{"compound": "Tb3Ni7B2", "space_group": "No. 194", "method": "r2SCAN meta-GGA", "plasma energy [eV]": 2.53, "RMS Fermi velocity [×10⁵ m/s]": 2.62, "ρλ [×10⁻¹⁶ Ω m²]": 21.5, "lowest plasma frequency ω_p [eV]": 2.49, "highest plasma frequency ω_p in any direction [eV]": 2.62, "resistivity scaling figure of merit ρλ for the best axis [×10⁻¹⁶ Ω m²]": 21.4}
{"compound": "La6Ru3Te", "space_group": "No. 11", "method": "r2SCAN meta-GGA", "worst-axis resistivity scaling figure of merit ρ_0 × λ [×10⁻¹⁶ Ω m²]": 62.1}
{"compound": "Pd5AlSn", "space_group": "P4/mmm", "method": "r2SCAN meta-GGA", "Pd 4d contribution to N(E_F) in states per eV per Pd atom": 0.20, "Al 3p contribution to N(E_F) in states per eV per Al atom": 0.15, "Sn 5s contribution to N(E_F) in states per eV per Sn atom": 0.042, "Sn 5p contribution to N(E_F) in states per eV per Sn atom": 0.39}
{"compound": "RaBe2P2", "space_group": "No. 139", "method": "r2SCAN meta-GGA", "⟨q_Bader⟩(Ra) [e]": 1.40, "⟨q_Bader⟩(Be) [e]": 1.61, "⟨q_Bader⟩(P) [e]": -2.31}
{"compound": "K7O2ICl2", "space_group": "No. 139", "method": "r²SCAN+rVV10", "electron occupation of the 3p subshell per potassium atom": 6.0, "centroid of the occupied K 3p PDOS (E_VBM = 0) [eV]": -14.13, "electron occupation of the 2p subshell per oxygen atom": 5.4, "centroid of the occupied O 2p PDOS (E_VBM = 0) [eV]": -0.52, "electron occupation of the 5p subshell per iodine atom": 5.6, "centroid of the occupied I 5p PDOS (E_VBM = 0) [eV]": -3.79}
{"compound": "Cs3HgBr5", "space_group": "No. 62", "method": "r2SCAN meta-GGA", "non-SOC r2SCAN band gap [eV]": 2.88}
{"compound": "HgSb2S4", "space_group": "No. 12", "method": "r²SCAN+rVV10", "electron m* (∥ b) [m₀]": 0.31, "effective electron mass along c* [m₀]": 0.34, "electron effective mass m_e* along the a direction [m₀]": 0.74}
{"compound": "BaCaSi", "space_group": "No. 189", "method": "r2SCAN meta-GGA", "distance between the nearest calcium and silicon atoms [Å]": 3.09, "distance between the nearest barium and silicon atoms [Å]": 3.44}
{"compound": "Sc4As2SeS", "space_group": "No. 10", "method": "r2SCAN meta-GGA", "perceptual lightness L*": 60, "colour parameter a*": -1, "CIE 1976 b* coordinate": -6, "C* (CIELAB color)": 6}
{"compound": "KAm2F8", "space_group": "C2/m", "method": "r2SCAN meta-GGA", "worst-axis resistivity scaling figure of merit ρ_0 × λ [×10⁻¹⁶ Ω m²]": 248, "transport spin polarization [%]": 100}
{"compound": "BaSr2Cu", "space_group": "No. 63", "method": "r²SCAN+rVV10", "magnitude of C_Q(Sr) [MHz]": 8.24, "highest nuclear quadrupole resonance frequency of strontium [MHz]": 1.26, "electric field gradient (EFG) V_zz at copper nuclei [×10²¹ V/m²]": -3.65, "copper electric field gradient (EFG) asymmetry parameter": 0.71, "magnitude of C_Q(Cu) [MHz]": 19.4, "highest nuclear quadrupole resonance frequency of copper [MHz]": 10.5}
{"compound": "Bi2CuO4", "space_group": "No. 139", "measured": "Bi2CuO4 (P4/ncc): band gap 1.48 eV", "method": "r2SCAN meta-GGA", "calculated band gap [eV]": 0.26}
{"compound": "Y2BiSb", "space_group": "R-3m", "method": "r²SCAN+rVV10", "formation enthalpy [eV per atom]": -1.27}
{"compound": "Bi2Te3", "space_group": "No. 12", "measured": "Bi2Te3 (alpha, rhombohedral tetradymite, R-3m): bulk modulus 32.5 GPa", "method": "r²SCAN+rVV10", "B_0 [GPa]": 24}
{"compound": "Mg2Pt4AlSi3", "space_group": "No. 115", "method": "r2SCAN meta-GGA", "magnitude of C_Q(Al) [MHz]": 4.23, "highest nuclear quadrupole resonance frequency of aluminum [MHz]": 1.27}
{"compound": "Mg7In4", "space_group": "P-6m2", "method": "r2SCAN meta-GGA", "mean atomic volume [Å³ per atom]": 23.4}